DFT results

crystal; space group; system; method; remark; result; measured
WMo2Pt6; C2/m; -; PET-OMat-S (machine-learned potential); -; heat of formation -0.37 eV/atom; -
chalcopyrite CuGaTe2; -; -; mBJ; -; calculated band-gap energy 0.88 eV; band gap = 1.23 eV (chalcopyrite)
BaCaTi2O6; I-42m; -; PBEsol; -; average volume per atom 12.0 A^3/atom; -
GeYSbSe4; -; ultrathin sheet, fixed GeBiSbSe4 cell; PBEsol; -; VBM depth below vacuum 5.88 eV; -
Tl6Sb5Bi; P-4m2; under uniaxial strain of -1% in the [100] direction; PBE; -; "DOS within ~0.4 eV of EF 0.223 states/eV per atom; energy relative to the unstrained structure 0.364 meV atom⁻¹; uniaxial normal stress (compression negative) -0.291 GPa"; -
Cs2LaTa2O8; P4/mmm; under uniaxial strain of -1.6% in the [100] direction; MACE-MPA-0 (machine-learned potential); -; average volume per atom 17.8 A^3/atom; -
WMoS2Se2; P-6m2; -1.2% biaxial strain in the (0001) plane; GFN1-xTB (tight binding); doubtful: it relaxed to a cell whose proportions differ from the given one's by over 8%; average volume per atom 17.8 A^3/atom; -
CaMg2Sb2; P-3m1; -; WC; -; average volume per atom 27.8 A^3/atom; volume = 28.51 Å³/atom (diffraction)
Eu4Au7Sn9; P-4m2; -; PBE+U; -; net magnetization 0.00 μB/atom; -
InAlN2; P3m1; -; LDA; -; calculated Eg^dir 0.611 eV; Al0.5In0.5N (alloy, wurtzite, P63mc): optical gap = 2.56 eV (film, sputtered on sapphire, degenerate n-type 10^20-10^21 cm-3, Burstein-Moss shifted)
ZrNbCN; R3m; -; PBEsol; -; heat of formation -1.23 eV/atom; -
TaVO5; P21/m; under uniaxial strain of -1% in the [100] direction; r2SCAN; doubtful: the cell's symmetry or starting geometry may have kept it from a lower structure; "harmonic average of the effective mass of holes over crystal directions 2.445 m_0; uniaxial normal stress (compression negative) -1.426 GPa"; -
Ga3AlN4; P3m1; +1.2% biaxial strain in the (10-10) plane; PBEsol; -; "lattice parameter c 10.40 angstrom; mass density 5.356 g/cm³; avg. NN distance rNN 1.932 angstrom; minimum first-shell distance around N 1.911 angstrom; maximum distance from N to its first-shell neighbors 1.975 angstrom; strain perpendicular to the (10-10) plane -0.742 %"; -
CuHg3; Fm-3m; -; PBE; -; "DOS within ~0.2 eV of EF 0.339 states/eV per atom; average vF 10.36 10⁵ m/s"; -
klockmannite CuSe; -; +3% (0001) biaxial strain, out-of-plane dimension fixed; PBE; -; "DOS within ~0.4 eV of EF 0.424 states/eV per atom; energy relative to the unstrained structure 19.15 meV atom⁻¹; mean in-plane normal stress in the tension-positive convention 4.687 GPa"; -
Mo3Si5C8; P3m1; (10-10) biaxial strain, ε = +1%; PET-OMAD-S (machine-learned potential); -; "energy relative to the unstrained structure 2.732 meV atom⁻¹; mean in-plane normal stress in the tension-positive convention 4.067 GPa"; -